With r2SCAN+rVV10, we obtain for monoclinic Sr5O4 (strontium oxide) (C2/m) a formation energy of -2.6 eV/atom.

Calculations on tetragonal Al2O6Te (P42/mnm) with r2SCAN+rVV10 yield a density of 5.36 g/cm³, an energy above competing phases of -131 meV/atom and a cohesive energy of 5.46 eV/atom.

With r2SCAN+rVV10, we obtain for a (001)-oriented tetragonal CCaN6OY6Zr surface (P4/mmm) a surface energy of 1.1 J/m2.

Calculations on monoclinic Ca3WO6 (calcium tungsten oxide) (P21/c) with r2SCAN+rVV10 yield a shear modulus of 71 GPa and a Young's modulus of 182 GPa.

With DFT (r2SCAN), we obtain for monoclinic Ag4Au4In intermetallic (C2/m) a magnetic moment of 0.0 μB/atom.

Calculations on orthorhombic DyRuBeB (dysprosium ruthenium beryllium boride) (P212121) with DFT (r2SCAN) yield a shear modulus of 94 GPa and a Young's modulus of 235 GPa.

Calculations on orthorhombic Hf6NTe2 (P21212) with DFT (r2SCAN) yield a formation energy of -0.8 eV/atom.

Calculations on a (001)-oriented monoclinic ordered W0.6Mo0.4O3 surface (P21/m) with HSE06, as a correction to r2SCAN+rVV10 yield an ionisation energy by HSE06 of 9.50 eV and an electron affinity by HSE06 at the most stable face of 6.90 eV.

With DFT (r2SCAN), we obtain for cubic KAg3O4 (potassium silver oxide) (Pm-3n) a density of 6.61 g/cm³, an energy above competing phases of 25 meV/atom, a cohesive energy of 3.05 eV/atom and a states at Fermi level of 0.39 per eV per atom.

Calculations on hexagonal C4GeMo2Ti3 (P63/mmc) with DFT (PBEsol) yield a volume of 11 Å³/atom.

Calculations on Hf3ZrC4 (Cmmm) with DFT (r2SCAN) yield a shear modulus of 190 GPa and a Young's modulus of 451 GPa.

With DFT (r2SCAN), we obtain for a (100)-oriented orthorhombic B5CMn6 surface (Amm2) a surface energy of 2.3 J/m2.

With DFT (r2SCAN), we obtain for SrCaTiO4 (P4/nmm) a density of 4.38 g/cm³ and a cohesive energy of 6.18 eV/atom.

Calculations on hexagonal AsNi2Te2 (P63/mmc) with DFT (r2SCAN) yield a shear modulus of 10 GPa and a Young's modulus of 27 GPa.

With DFT (r2SCAN), we obtain for cubic Br3SbSr3 (Pm-3m) a volume of 38 Å³/atom.

Calculations on trigonal WO3 (tungsten oxide) (P-3m1) with DFT (r2SCAN) yield a volume of 14 Å³/atom. Experiment gives WO3 (P21/c) a volume of 13.24 Å³/atom (diffraction).

Calculations on Ag2WSe4 (I-42m) with hybrid DFT (HSE06) yield a computed least direct gap of 2.01 eV and a computed band gap with spin-orbit coupling of 1.65 eV.

Calculations on tetragonal In2AlAs3 (indium aluminum arsenide) (I-4m2) with r2SCAN+rVV10 yield a magnetic moment of 0.0 μB/atom.

With DFT (r2SCAN), we obtain for tetragonal FeGa4 intermetallic (P4/mmm) a bulk modulus of 76 GPa.

With DFT (r2SCAN), we obtain for a (113)-oriented orthorhombic Ba3O10RuSn2Sr surface (Cmc21) (remark: may be polar) a surface energy of 0.8 J/m2.

Calculations on a (011) slab of triclinic CdAl3PbAs5 (cadmium aluminum lead arsenide) (P1) with DFT (r2SCAN) (remark: may be polar) yield a surface energy of 0.7 J/m2.

Calculations on NaPaO3 (P4/nmm) with hybrid DFT (HSE06) yield a computed least direct gap of 3.84 eV.

With DFT (r2SCAN), we obtain for triclinic CNV6 (P-1) a shear modulus of 110 GPa and a Young's modulus of 284 GPa.

With DFT (PBEsol), we obtain for a (10-1) slab of monoclinic Y2GaSn intermetallic (P21/m) a work function of 2.8 eV.